First-principles data

Calculations on WCd$_{2}$MgN$_{4}$ [I$\bar{4}$2m] with WC yield an atomic volume of 15 Å³ per atom.

Calculations on V$_{2}$MgO$_{6}$ [C2/m] with r2SCAN yield a median of the energy distribution of optical transitions of 6.151 eV.

With r2SCAN, we obtain for CdGeAs2 [P-4m2] an E$_{f}$ of -0.1 eV atom⁻¹. Measurements on CdGeAs2 (I-42d) find a formation enthalpy of -64.8 kJ/mol.

With LDA+U, we obtain for BeZn3TeS3 [R3m] (Cm order with 50% unlike pairs) an atomic volume of 19 Å³ per atom.

With CHGNet 0.3.0 (machine-learned potential), we obtain for N-Nb$_{2}$O$_{5}$ an atomic volume of 15 Å³ per atom. In experiments on Nb2O5 (C2/c), the volume is 11.91 Å³/atom (diffraction).

With r2SCAN, we obtain for AcOH [R$\bar{3}$m] a bulk modulus K of 79 GPa.

Calculations on CdPb$_{2}$Te$_{3}$ [I4/mmm] with SevenNet-0 (machine-learned potential) yield a Voigt–Reuss–Hill shear modulus of 10.75 GPa, a polycrystalline Young's modulus (Hill) of 28.70 GPa, an elastic stiffness coefficient c$_{11}$ of 53.70 GPa, an elastic stiffness coefficient c$_{12}$ of 29.85 GPa, an elastic stiffness coefficient c$_{13}$ of 3.82 GPa and an elastic stiffness coefficient c$_{33}$ of 77.37 GPa.

With PBEsol, we obtain for Ga$_{2}$SrAs$_{2}$ [P6$_{3}$/mmc] a Voigt–Reuss–Hill shear modulus of 39.22 GPa, a polycrystalline Young's modulus (Hill) of 95.74 GPa, an elastic stiffness coefficient c$_{11}$ of 110.8 GPa, an elastic stiffness coefficient c$_{12}$ of 32.44 GPa, an elastic stiffness coefficient c$_{13}$ of 31.19 GPa and an elastic stiffness coefficient c$_{33}$ of 103.1 GPa.

With HSE06, we obtain for ZnIrCa$_{2}$O$_{6}$ [C2/m] a calculated band gap of 1.4 eV.

Calculations on C$_{5}$H$_{4}$F$_{2}$OS$_{2}$ [C2/c] with HSE06+D3(BJ) yield a minimum optical phonon frequency ω$_{min}$ at the Γ point (imaginary modes negative) of 46.21 1/cm.

Calculations on GaNi$_{2}$Y [P6$_{3}$/mmc] with SCAN+rVV10 yield an electronic density of states near the Fermi level (within about 0.2 eV) of 0.555 states/eV per atom.

Calculations on Ag$_{2}$PbC$_{2}$O$_{6}$ [P$\bar{3}$] with LDA yield a CBM effective mass of 1.32 m_e.

With PBEsol+D3(BJ), we obtain for CuSiO$_{3}$ [Pmma] (-2.4% biaxial strain in the (001) plane, other dimensions held) (remark: not the ground state) a highest spin moment of any atom of 0.629 μ_B.

Calculations on C$_{16}$H$_{4}$Cl$_{4}$N$_{4}$ [P$\bar{1}$] (at 6 GPa) with r²SCAN+D3(BJ) yield a calculated band gap of 1.5 eV.

With r2SCAN, we obtain for Zr$_{2}$OF$_{5}$ [I4/mmm] an E$_{f}$ of -3.8 eV atom⁻¹.

Calculations on SnZrBa$_{2}$O$_{6}$ [P4/mmm] with PBEsol yield a CBM effective mass of 0.40 m_e.

With M06-2X, we obtain for Mg2Mn2S3Se [Cm] a highest spin moment of any atom of 4.551 μ_B.

Calculations on TiZrRb$_{4}$Sb$_{4}$ [I222] with r2SCAN yield an E$_{f}$ of -0.6 eV atom⁻¹.

Calculations on Nb$_{5}$Ta$_{3}$N$_{8}$ [P3m1] with PBEsol yield a calculated band gap of 0.0 eV.

With MS-B86bl, we obtain for NiV [I4$_{1}$/amd] an electronic density of states near the Fermi level (within about 0.2 eV) of 0.982 states/eV per atom, an average electron speed at the Fermi level of 2.500 10⁵ m/s, a spin polarization ratio near the Fermi energy of 35.87 % and a highest spin moment of any atom of 1.107 μ_B.

With PET-OMat-S (machine-learned potential), we obtain for NiRuDy [Imma] (-3.6% biaxial strain in the (100) plane) a strain energy E$_{s}$ of 26.51 meV per atom and a mean biaxial stress (tension positive) of -7.627 GPa.

With MACE-MPA-0 (machine-learned potential), we obtain for MnAg$_{2}$MgO$_{4}$ [P2/m] (-2.25% biaxial strain in the (001) plane, other dimensions held) a strain energy E$_{s}$ of 10.15 meV per atom and a mean biaxial stress (tension positive) of -6.136 GPa.

Calculations on Pt$_{4}$ZrHfSc$_{2}$La$_{2}$ [C222] with OFR2 yield an electronic density of states near the Fermi level (within about 0.2 eV) of 0.820 states/eV per atom.

Calculations on C$_{30}$H$_{32}$N$_{2}$O$_{2}$ [P$\bar{1}$] with HSE06+D3(BJ) (remark: doubtful: the cell isn't fully relaxed; without LO-TO splitting) yield a highest optical phonon frequency at Γ of 3239 1/cm.